DFT results

Formula & Space group & Case & Method & Remark & Result & experiment \\
\hline
ZnAl2S4 & I-4 & - & PBE+D3 & - & E_f -1.17 eV/atom & - \\
B4 OZn & - & [0001]–[11-20] shear strain: +5.4% & PBE & without LO-TO splitting & top zone-centre optical mode 509 1/cm & unstrained OZn (P63mc): highest zone-centre phonon = 551.7 cm⁻¹ (single crystal, 10 K, inelastic neutron scattering) \\
Cu2GaAlO4 & C2/m & - & MACE-MPA-0+D3(BJ) (machine-learned potential) & - & polycrystalline shear modulus in the Voigt-Reuss-Hill approximation 63.31 GPa; Young's modulus E in the Hill approximation 167.8 GPa; ν_VRH 0.325; isotropic aggregate V_P 6.590 km/s; shear sound speed (polycrystalline) 3.354 km/s; θ_D^el 509.2 K & - \\
Cd3S5SeZn3 & No. 8 & - & PBE & doubtful: it includes the strain energy of another functional's geometry & E_f -0.67 eV/atom & - \\